First-principles data

TlAsSe2 (space group P21/c) by PBE → lattice constant a 6.452 Å, lattice constant b 24.850 Å, lattice constant c 12.944 Å, cell angle β 110.51 degrees
rock-salt MgS (space group Fm-3m) by PBE → volume 17.9 Å³ per atom [observed: volume 17.61 Å³/atom (diffraction)]
SbSBr (space group Pnma) by LDA → volume 24.7 Å³ per atom [observed: volume 26.75 Å³/atom (diffraction)]
orthorhombic CoP by optB88-vdW → isotropic shear modulus 105 GPa, isotropic Young's modulus 265 GPa, isotropic Poisson's ratio 0.262, elastic constant C11 331 GPa, elastic constant C12 129 GPa, elastic constant C13 116 GPa